Simulation summary

CaYZn (Cm) by r²SCAN+SOC → theoretical E_gap 0.00 eV
monoclinic C2 Cu1 N2 S2 (C2/m, monoclinic) by rVV10 → density of states N(E) averaged over approximately E_F ± 0.2 eV 0.362 states/eV per atom, spin polarisation of the electronic states near the Fermi level -81.91 %, maximum local spin moment 0.451 μ_B; vs experiment: C2 Cu1 N2 S2 (P-1): ordered moment = 0.3 μB (for Cu, at 1.4 K, by neutron diffraction, on a powder)
tetragonal Cd1 Cs1 Li1 Se2 (I-4m2, tetragonal) by HSE06 → atomic volume 29.0 Å³/atom
K2PtCl4 (P4/mmm) by PBEsol (remark: without LO-TO splitting) → highest-frequency Γ mode without LO–TO splitting 333 cm⁻¹; vs experiment: highest zone-centre phonon = 333 cm⁻¹ (powder, Raman)
In2AlGaSe4 (P1), -1.6% biaxial strain in the (001) plane by PBEsol → strain energy per atom 2.814 meV per atom, mean biaxial stress (tension positive) -1.136 GPa
CaC2-III by HSEsol → theoretical E_gap 3.49 eV
tetragonal Cu1 Mg2 Zr1 (I4/mmm, tetragonal) by PET-OMat-S (machine-learned potential) → formation energy from the elements -0.07 eV atom⁻¹
monoclinic In1 N6 Sc1 W2 (Pm, monoclinic) by HSE06 → theoretical E_gap 2.45 eV
triclinic Cu1 O6 Sc3 (P-1, triclinic), +3% (010) biaxial strain by r²SCAN+D3(BJ)-ATM → theoretical lowest direct bandgap 1.092 eV
cubic Al1 Sb1 V6 (Pm-3, cubic) by PBEsol → density of states N(E) averaged over approximately E_F ± 0.2 eV 1.552 states/eV per atom
Cd5HgSTe5 (P3m1) by PBEsol → G_Hill 13.41 GPa, VRH Young's modulus 36.44 GPa, second-order elastic constant C11 61.29 GPa, second-order elastic constant C12 35.99 GPa, second-order elastic constant C13 30.00 GPa, second-order elastic constant C33 71.72 GPa
rhombohedral In2 O6 Sn1 Zn1 (R-3, rhombohedral) by LAK → theoretical lowest direct bandgap 1.997 eV
orthorhombic Au5 Pt1 (Cmmm, orthorhombic), -3.6% (100) biaxial strain by PBEsol → atomic volume 16.3 Å³/atom
trigonal Cs1 F6 Ge1 Li1 (P312, trigonal), at the lattice parameters of RbLiGeF6 by HSE06+BSE → binding energy of the lowest Q = 0 exciton 2.748 eV, E_opt (first bright exciton) 6.685 eV, n(589 nm) with excitonic effects 1.514
rhombohedral Hf2 N1 Pd1 (R-3m, rhombohedral) by LDA → formation energy from the elements -1.34 eV atom⁻¹
Sn7C3 (Imm2) by PBEsol → density of states N(E) averaged over approximately E_F ± 0.2 eV 0.247 states/eV per atom
tetragonal Al3 P1 Sb2 (I-4m2, tetragonal), at p = 1.5 GPa by PBEsol+D3 → atomic volume 25.4 Å³/atom
rhombohedral Cd1 Ga4 P4 Te1 (R3m, rhombohedral) by r2SCAN → atomic volume 22.6 Å³/atom
rhombohedral Ge2 Ni1 Pt1 Ti2 (R3m, rhombohedral) by r2SCAN → electron band mass 2.48 m_e
orthorhombic Ga2 O3 (Pbcn, orthorhombic), +2% (100) biaxial strain by r2SCAN → strain energy per atom 7.766 meV per atom, mean biaxial stress (tension positive) 6.457 GPa
Ag2AuCoO4 (Pm), on the lattice of Na2AuCoO4 by HSE06 → theoretical E_gap 1.98 eV
wurtzite BP (P63mc), +1.6% uniaxial strain along [11-20] by r2SCAN → strain energy per atom 3.705 meV per atom, uniaxial stress (tension positive) 6.458 GPa
trigonal Co2 Ga3 (P-3m1, trigonal) by PBEsol → density of states N(E) averaged over approximately E_F ± 0.2 eV 0.824 states/eV per atom, G_Hill 75.34 GPa, VRH Young's modulus 194.8 GPa, second-order elastic constant C11 256.6 GPa, second-order elastic constant C12 116.0 GPa, second-order elastic constant C13 84.21 GPa
tetragonal Lu1 Ni2 Si2 (I4/mmm, tetragonal), uniaxial strain ε = +1% along [100] by PET-OMat-S (machine-learned potential) → strain energy per atom 0.826 meV per atom, uniaxial stress (tension positive) 1.839 GPa
tetragonal Re3 Si4 (I4/mmm, tetragonal) by PBEsol → density of states N(E) averaged over approximately E_F ± 0.2 eV 0.394 states/eV per atom
orthorhombic C4 Hf3 Nb1 (Cmmm, orthorhombic) by r2SCAN → electrical resistivity at 300 K 16.8 uOhm cm
cubic In1 O1 Sr3 (Pm-3m, cubic), -1% (001) biaxial strain by r2SCAN → frequency of the lowest Γ-point optical mode (negative values denote imaginary frequencies) 85.25 cm⁻¹, ab-plane electron-phonon resistivity at 300 K 63.41 uOhm cm, phonon contribution to the c-axis resistivity at 300 K 71.33 uOhm cm, dimensionless electron–phonon coupling λ_el-ph 0.439, conduction-electron mean free path at 300 K 4.377 nm
orthorhombic Au1 Mg2 Sr1 (Cmcm, orthorhombic) by PBEsol → length of lattice vector a 4.373 Å, unit cell dimension b 11.16 Å, lattice parameter c 8.328 Å, density 5.445 g/cm³, average nearest-neighbor distance 2.909 Å
tetragonal Li1 Rh2 Zr1 (P4/mmm, tetragonal), sheared by +3.6% between the [110] and [001] axes by r2SCAN → average nearest-neighbor distance 2.670 Å, distance from zirconium to the closest atom in its first coordination shell 2.670 Å, maximum distance from Zr to its first-shell neighbors 2.945 Å
hexagonal In1 Pd1 Sr1 (P-6m2, hexagonal) by r²SCAN+SOC → atomic volume 27.4 Å³/atom
orthorhombic In3 Pd3 Pt3 Sc2 Zr1 (Imm2, orthorhombic), +2% (100) biaxial strain by r2SCAN → atomic volume 18.0 Å³/atom
orthorhombic Ni1 Pt1 Ru2 (Pmm2, orthorhombic) by PBEsol → ν_H 0.271, longitudinal sound velocity v_l (polycrystalline) 5.979 km s⁻¹, speed of sound (shear waves, polycrystal) 3.352 km s⁻¹, Debye temperature from elastic wave velocities 471.3 K